First-principles data

rhombohedral La4Zn3 [R-3, rhombohedral] | DFT-HSE06 | ΔHf: -0.2 eV per atom
α-cristobalite SiO2 | DFT-PBEsol | lowest zone-centre optic mode frequency (negative when imaginary): 45.16 1/cm | mean electronic dielectric constant ε∞: 2.254 | directionally averaged long-wavelength refractive index: 1.501 | linear birefringence (e-ray index minus o-ray index): -0.004; vs observed: electronic permittivity 2.2 (along c), refractive index 1.487 (low-cristobalite, at 589 nm, 298 K, synthetic, mean index, white light, immersion), size of the birefringence 0.003 (α-cristobalite, single crystal, average value for the natural mineral)
trigonal V2CrRuN4 [P3m1, trigonal], uniaxial [1-100] strain of -1.2% | PET-OMAD-S (machine-learned potential) | ΔE vs. the undeformed cell: 1.559 meV per atom | uniaxial stress σ (positive in tension): -5.218 GPa
antiperovskite Sr3SnO | PET-OMat-S (machine-learned potential) | polycrystalline longitudinal sound velocity: 4.273 km/s | S-wave velocity of the polycrystalline material: 2.628 km/s | ΘD (elastic): 284.6 K
hexagonal UPtSb [P63/mmc, hexagonal] | DFT-PBEsol (remark: doubtful: this method may have relaxed the cell to another structure than the given one; without LO-TO splitting) | highest optical phonon frequency at Γ: 160 1/cm
cubic CdO [Fm-3m, cubic] | DFT (LDA) | C44: 47.95 GPa | Poisson's ratio (Voigt–Reuss–Hill average): 0.359 | polycrystalline longitudinal sound velocity: 5.211 km/s | S-wave velocity of the polycrystalline material: 2.446 km/s | ΘD (elastic): 354.0 K; vs observed: Debye temperature 255 K (NaCl structure, diffraction, neutral-atom scattering factors, X-ray Debye-Waller factors)
Os2PO5 [I41/amd], -2% uniaxial strain along [001] | DFT-PBEsol | average volume per atom: 11 Å3/atom
trigonal ordered Sc2.5Al0.5BN4 [P3m1, trigonal], at a pressure of 3 GPa | DFT-HSE06 | computed Eg^dir: 3.168 eV
orthorhombic MnFe2Si3 [Cmmm, orthorhombic] | PET-OMat-S (machine-learned potential) | ΔHf: -0.3 eV per atom
tetragonal Br [I4/mmm, tetragonal] | HSE06+D3(BJ) | near-Fermi-level density of states (DOS, window half-width ≈ 0.2 eV): 0.268 states/eV per atom | ⟨vF⟩: 20.05 10⁵ m/s
Ca2Cu2CoO2S2 [I4/mmm], on the lattice of Sr2Cu2CoO2S2 | DFT-r2SCAN (remark: doubtful: the average over energy may be far from the value at the Fermi level itself, and can even change the other way) | near-Fermi-level density of states (DOS, window half-width ≈ 0.2 eV): 0.264 states/eV per atom
monoclinic C2H4O2SSe [Pc, monoclinic], at a pressure of 3 GPa | rVV10 (remark: without LO-TO splitting) | highest optical phonon frequency at Γ: 3140 1/cm
hexagonal Sr3Sb2P [P-62m, hexagonal], +3.6% [1-100]/[11-20] shear strain | DFT-HSE06 | computed Eg^dir: 1.361 eV | ΔE vs. the undeformed cell: 2.707 meV per atom | shear stress component: 0.702 GPa
hexagonal Ge2Bi2Te5, -0.8% biaxial strain parallel to (0001) | DFT-PBEsol | computed band-gap energy: 0.7 eV
rhombohedral Sr2PdAl [R3m, rhombohedral] | DFT (LDA) | ΔHf: -0.5 eV per atom
rhombohedral SrIn2SnO6 [R-3, rhombohedral], +1% biaxial strain parallel to (0001) | DFT-r2SCAN (remark: doubtful) | hole effective mass mh* harmonically averaged over directions: 2.573 m_0
monoclinic ordered Pb2SnS1.5Se1.5 [Cm, monoclinic], -1.5% biaxial strain parallel to (100) | optB88-vdW | ΔE vs. the undeformed cell: 1.709 meV per atom | average in-plane stress (tensile positive): -0.499 GPa
orthorhombic SnO [Pmn21, orthorhombic], -0.5% biaxial strain parallel to (100) | TASK | me*: 0.37 m_0
monoclinic ZnGaSiN3 [Cc, monoclinic] | DFT-r2SCAN | median energy of optical transitions: 9.026 eV
rhombohedral Sc8Ge4O [R-3m, rhombohedral], at a pressure of 5 GPa | mTASK (remark: doubtful: the average over energy may be far from the value at the Fermi level itself, and can even change the other way) | near-Fermi-level density of states (DOS, window half-width ≈ 0.4 eV): 0.743 states/eV per atom
tetragonal CaMoO4 [I41/a, tetragonal], at a pressure of 16 GPa | DFT-r2SCAN | average volume per atom: 11 Å3/atom; vs observed: CaMoO4 (I41/a) at ambient pressure: volume 12.99 Å³/atom (298 K, diffraction)
cubic ordered Nb3Al0.5Ga0.5 [Pm-3, cubic] | DFT-HSE06 | average volume per atom: 17 Å3/atom
tetragonal Hf8Pt [I4/mmm, tetragonal] | r²SCAN+D3(BJ)-ATM | near-Fermi-level density of states (DOS, window half-width ≈ 0.2 eV): 1.339 states/eV per atom
hexagonal LuNi3Si2 [P6/mmm, hexagonal], ε_biax = +1.5% in the (0001) plane, all other strains zero | MGGAC | near-Fermi-level density of states (DOS, window half-width ≈ 0.2 eV): 0.603 states/eV per atom